Calculated properties

[LAK] orthorhombic AlB3Sb4 in Imm2: density of states within about 0.2 eV of the Fermi level = 0.242 states/eV per atom
[DFT-LDA] V4CN3 in Cmmm, on the lattice of Nb4CN3: net moment = 0.00 μB per atom
[PBE0@PBE] CdTeMoO6, two-dimensional structure: electron affinity = 3.88 eV
[GGA-PBEsol] orthorhombic In2AuSb3 in Imm2 (remark: without LO-TO splitting): top optical phonon = 172 cm⁻¹
[WC] half-Heusler TaFeSb: lowest optical phonon at the zone centre (negative if imaginary) = 183.1 cm⁻¹
[GGA-PBEsol] B2 MgLi in Pm-3m (remark: without LO-TO splitting): top optical phonon = 325 cm⁻¹
[GGA-PBE] tetragonal Mn3Co2Ni in P4/mmm: density of states within about 0.2 eV of the Fermi level = 0.781 states/eV per atom, spin polarisation near the Fermi level = 60.38 %, largest spin moment on one atom = 3.191 μB
[GGA-PBE] monoclinic TiNb5 in P2/m: mean distance from the Ti site to its 14 nearest neighbours = 3.029 Å
[GGA-PBE] trigonal Al3As2Sb in P3m1, applied [11-20]–[1-100] shear of +3%: calculated smallest direct gap = 0.577 eV
[PBE+D3(BJ)] trigonal InGa3Te4 in P3m1, uniaxial strain ∥ [1-100]: +1%: energy relative to the unstrained cell = 0.508 meV/atom, uniaxial stress, positive in tension = 0.584 GPa
[GGA-PBE] tetragonal GeTaNbO6 in P4_2nm (remark: doubtful): mean electron mass = 0.92 electron masses
[GGA-PBE] monoclinic GeSi3O8 in C2: volume = 15.4 Å³ per atom
[LAK] HfSnO4 in P-4m2: calculated band gap = 2.81 eV
[GFN1-xTB (tight binding)] wurtzite InN (remark: without LO-TO splitting): top optical phonon = 432 cm⁻¹ [experiment: InN (F-43m): highest zone-centre phonon = 457 cm⁻¹ (film, Raman scattering)]
[GGA-PBEsol] Li3N in P6/mmm: lattice constant a = 3.609 Å, lattice constant c = 3.849 Å, density = 1.332 g/cm³, mean distance to the nearest neighbour = 2.004 Å, shortest distance from Li to its first shell of neighbours = 1.925 Å, longest distance from Li to its first shell of neighbours = 2.084 Å [experiment: a = 3.648, c = 3.875 Å (293 K, powder X-ray diffraction), density = 1.27 g/cm³]
[GGA-PBEsol] orthorhombic HfZrGe2O8 in C222: energy of formation = -2.52 eV per atom
[GLLB-SC] layered perovskite Sr2TiO4, at 8 GPa (remark: doubtful): mean electron mass = 0.74 electron masses
[r²SCAN+D3(BJ)] corundum-type In2O3 in R-3c, +1.5% shear strain between [1-100] and [0001] (remark: doubtful): hole mass (harmonic mean over directions) = 1.625 m_e
[GGA-PBEsol] Sn5SiGe6 in P3m1, -1% biaxial strain in the (11-20) plane: strain normal to the (11-20) plane = 0.749 %
[TPSS] orthorhombic CaLaAuSi3 in Amm2 (remark: doubtful): density of states within about 0.4 eV of the Fermi level = 0.391 states/eV per atom
[GGA-PBE] beta-tin Si: density of states within about 0.2 eV of the Fermi level = 0.366 states/eV per atom, mean Fermi velocity = 12.53 10⁵ m/s
[RPBE] orthorhombic HfWO5 in Pmn2_1 (remark: doubtful): hole mass (harmonic mean over directions) = 3.522 m_e
[revTPSS] tetragonal BaPbSn2O6 in I4mm, in the BaPbTi2O6 lattice: mean electron mass = 0.27 electron masses
[GGA-PBE] tetragonal ZrMoMnOs in I-4m2: density of states within about 0.4 eV of the Fermi level = 0.929 states/eV per atom, largest spin moment on one atom = 1.537 μB
[HSE06@PBE] HgHfCO in P3m1: calculated smallest direct gap = 2.820 eV
[GGA-PBE] monoclinic In3Ga2As5 in Cm, (100) plane strained biaxially by -1%: volume = 26.8 Å³ per atom
[HSE] trigonal LaScO3 in P3m1, in the LaYO3 lattice: calculated band gap = 4.92 eV [experiment: unstrained LaScO3 (Pnma): band gap = 6.0 eV (onset of optical conductivity)]
[HSE06@PBE] trigonal MgCdZn2Te4 in P3m1: calculated smallest direct gap = 1.771 eV
[GGA-PBE] hexagonal MoN in P6_3/mmc, +2% biaxial strain in (0001), no Poisson relaxation: calculated band gap = 0.00 eV [experiment: unstrained MoN (phase not stated): band gap = 0 eV (a metal, no gap)]
[revPBE] HfSnSeS3, sheet, +1.6% uniaxial strain in its plane, at right angles to a shortest lattice vector, other dimensions held: ionization potential = 6.41 eV
[DFT-LDA] TiSnS2Se2, two-dimensional structure: density of states within about 0.2 eV of the Fermi level = 0.161 states/eV per atom
[GGA-PBEsol] NiClI, two-dimensional structure: lattice constant a = 3.662 Å, mean distance to the nearest neighbour = 2.497 Å, height between the outermost atoms = 2.765 Å